DFT results

| Crystal | Symmetry | Case | Functional | Remark | Result | experiment |
|---|---|---|---|---|---|---|
| rock-salt LaS | Fm-3m | - | DFT-PBE | - | density of states within about 0.2 eV of the Fermi level 0.578 states/eV per atom; mean Fermi velocity 6.895 10⁵ m/s; Drude plasma energy (mean over directions) 5.680 eV; resistivity times mean free path, ρλ (mean over directions) 11.26 10⁻¹⁶ Ω m² | - |
| Ga2NCl | P3m1, no. 156 | - | rVV10 | - | lattice constant a 3.293 Å; lattice constant c 34.03 Å; density 3.927 g/cm³; mean distance to the nearest neighbour 2.247 Å | - |
| Cr2Zr2C3Si | P3m1, no. 156 | keeping the Cr2Nb2C3Si lattice | DFT (LDA) | - | mean distance to the nearest neighbour 2.122 Å; mean distance from the Zr site to its first shell of neighbours 2.189 Å | - |
| alpha-zirconium monosilicide | - | - | PBE+D2 | - | energy of formation -0.95 eV per atom | formation enthalpy = -37 kcal/mol (FeB type, 298 K) |
| ZnSnO3 | C2/m | +1.2% uniaxial strain along [010] | DFT-PBEsol | - | lattice constant a 12.77 Å; lattice constant b 3.273 Å; lattice constant c 6.053 Å; density 6.282 g/cm³; mean distance to the nearest neighbour 1.959 Å; shortest distance from O to its first shell of neighbours 1.914 Å | - |
| Cs2AuBiBr6 | P4/mmm | at 3 GPa | DFT-PBEsol | - | change in volume -8.768 % | - |
| bcc gold | - | - | MACE-MPA-0 (machine-learned potential) | - | volume 18.2 Å³ per atom | Au (Fm-3m): volume = 16.96 Å³/atom (diffraction) |
| Mn3GaN (manganese gallium nitride) | Pm-3m, no. 221 | AFM, alternating (111) planes | DFT-PBE | - | density of states within about 0.4 eV of the Fermi level 0.751 states/eV per atom; largest spin moment on one atom 1.713 μB; energy relative to the ferromagnetic start -30.55 meV per Mn atom | Mn3GaN (cubic, Pm-3m): ordered moment = 2.34 μB (for Mn, 4.2 K) |
| orthorhombic ZnGeN2 | Pna21 | +2.4% biaxial strain in the (001) plane | DFT-PBE | - | volume 12.2 Å³ per atom | unstrained ZnGeN2 (Pna21): volume = 11.40 Å³/atom (diffraction) |
| CaB2PtO6 | R-3, no. 148 | (10-10)-plane biaxial strain: +1.5%, cell clamped out of plane | PW91 | doubtful | hole mass (harmonic mean over directions) 2.206 m_e | - |
| BaGaAlTe4 | I222, no. 23 | - | MACE-MPA-0 (machine-learned potential) | - | shear modulus (Hill average) 13.37 GPa; Young's modulus (Hill average) 32.65 GPa | - |
| Mo4SSe7 | P3m1, no. 156 | (0001) plane strained biaxially by -0.5% | PBE+D3(BJ) | - | lattice constant a 3.245 Å; lattice constant c 25.34 Å; density 6.962 g/cm³; mean distance to the nearest neighbour 2.504 Å; shortest distance from Mo to its first shell of neighbours 2.412 Å; longest distance from Mo to its first shell of neighbours 2.530 Å | - |
| LiHg | R-3m, no. 166 | - | DFT-PBEsol | - | energy of formation -0.30 eV per atom | LiHg (Pm-3m): formation enthalpy = -87 kJ/mol, or -0.451 eV/atom (291 K, thermochemical data quoted from Bichowsky and Rossini) |
| cubic chromium mononitride | - | -1% uniaxial deformation along [111] | DFT-PBE | not the ground state | mean Fermi velocity 2.163 10⁵ m/s; spin polarisation near the Fermi level 71.54 %; largest spin moment on one atom 2.436 μB; energy relative to the unstrained cell 0.681 meV/atom; uniaxial stress, positive in tension -2.368 GPa | unstrained CrN (Fm-3m): ordered moment = 2.4 μB (for Cr, in the orthorhombic phase below the Néel point, by neutron diffraction) |
| YTaO4 (yttrium orthotantalate) | I-4m2, no. 119 | - | MACE-MPA-0+D3(BJ) (machine-learned potential) | doubtful: the cell is unstable against strain in DFT | elastic constant C44 18.86 GPa; Poisson's ratio (Hill average) 0.396; longitudinal speed of sound in a polycrystal 5.845 km/s; transverse speed of sound in a polycrystal 2.429 km/s; elastic Debye temperature 332.0 K | - |
| IrNi3Ge2Si2 | Pm, no. 6 | (001) plane strained biaxially by +2% | DFT-PBE | - | density of states within about 0.2 eV of the Fermi level 0.310 states/eV per atom; energy relative to the unstrained cell 7.923 meV/atom; mean in-plane stress, positive in tension 4.564 GPa | - |
| L10 NiFe | P4/mmm | +1.5% uniaxial strain along [001], other dimensions held | DFT (LDA) | - | net moment 1.59 μB per atom | unstrained Fe0.5Ni0.5 (alloy, Fm-3m): saturation moment per atom = 1.56 μB (single crystal, 300 K, disordered, volume magnetization) |
| Rh3Pb2Te2 | R-3m | - | DFT-PBE | doubtful: it includes the strain energy of another functional's geometry | energy of formation -0.09 eV per atom | - |
| MnPtSb | F-43m | - | WC+SOC | - | net moment 1.34 μB per atom | saturation moment per atom = 1.3 μB (C1b, approximate value) |
| CdZn4Se5 | R3m | -1% biaxial strain in the (0001) plane | DFT-PBEsol | - | mean electron mass 0.08 electron masses | - |
| Ta2SnS6 | C2/m, no. 12 | - | rev-vdW-DF2 | - | volume 20.5 Å³ per atom | - |
| Ti8Si5Ge3 | P2/m, no. 10 | - | PET-MAD-S 1.6 (machine-learned potential) | - | energy of formation -0.51 eV per atom | - |
| AlGaP2 | P-4m2, no. 115 | - | PET-OMAD-S (machine-learned potential) | - | lowest optical phonon at the zone centre (negative if imaginary) 113.6 cm⁻¹ | - |
| cubic strontium nickel tungstate | - | - | AM05 | - | net moment 0.20 μB per atom | - |